Simulation summary

## ordered Cd₀.₅Zn₀.₅S, film with its surfaces parallel to the (11-20) planes, film thickness ~8 Å, plane indexed on the ordered lattice, Te replacing the outermost S atoms
HSE06@PBE results
calculated direct gap E_g,dir: 3.118 eV

## PbBr2 (space group R-3m), sheet, 1 layer
HSE results
electron affinity χ: 4.00 eV

## FeB-type manganese monoboride (001) surface, 6.1-Å-thick slab
r²SCAN results
net magnetic moment μ: 1.24 μ_B/atom

## ordered Sc₀.₇₅Al₀.₂₅N (space group Pmmm)
GGA-PBEsol results
mean atomic volume: 10.6 Å³/atom

## LiCoAs (100) surface (space group P4/nmm), 7.5-Å-thick slab
GGA-PBE results
mean nearest-neighbour distance: 2.412 Å
slab thickness d between the centres of the outermost atoms: 5.988 Å
shortest interatomic distance: 2.249 Å

## IrAl, film with its surfaces parallel to the (110) planes, approximately 11 Å thick, with Pt on the outermost Al sites
r²SCAN results
remark: doubtful
electronic DOS in a window of about ±0.2 eV centered on the Fermi energy: 0.472 states/eV per atom

## Ag₂As₂S₃Te₂Se (space group Cm)
PET-OMat-S (machine-learned potential) results
mean atomic volume: 26.2 Å³/atom

## Y₂Pd₂Pb (100) surface (space group P4/mbm), 11.6-Å-thick slab
GGA-PBEsol results
surface energy γ: 1.31 J m⁻²

## HfZrTi₂N₄ (100) surface (space group I4/mmm), 6.6-Å-thick slab
GGA-PBEsol results
surface energy γ: 1.50 J m⁻²

## fcc nickel monohydride (001) surface, 5.5-Å-thick slab
GGA-PBE results
remark: doubtful: it includes the strain energy of another functional's geometry
surface energy γ: 1.37 J m⁻²

## wurtzite AlN (space group P63mc), (10-10) surface, 16.2 Å film
HSE06@PBE results
ionisation energy: 6.56 eV
observed: AlN (P63mc): ionisation energy 9.5 eV (air-exposed epitaxial film, unchanged after sputter and anneal, synchrotron ARUPS)

## δ-molybdenum mononitride (space group P6₃mc), O-for-N substitution (ON) (site 2 of 2), dopant: O, 12.5%
r²SCAN results
electronic DOS in a window of about ±0.4 eV centered on the Fermi energy: 0.333 states/eV per atom

## HfTiO4 (space group P21), (001) surface, 15.1 Å film
GGA-PBEsol results
ionisation energy: 4.41 eV

## InGa₆AlN₈ (space group Pm), C-for-N substitution (CN) (site 6 of 8), dopant: C, 12.5%
GGA-PBE results
calculated energy gap between occupied and unoccupied states: 0.000 eV

## ordered Ge₀.₇₅Si₀.₂₅ (space group P6₃mc)
GGA-PBEsol results
mean atomic volume: 22.1 Å³/atom

## ordered Ge₀.₈Si₀.₂ (001) surface (space group C2/m), 16.5 Å layer with hydrogen surface passivation
GGA-PBE results
calculated direct gap E_g,dir: 0.824 eV
observed: Ge0.8Si0.2 (hexagonal (lonsdaleite, 2H) random alloy, P63/mmc): band gap 0.57 eV (nanostructure, 4 K, photoluminescence)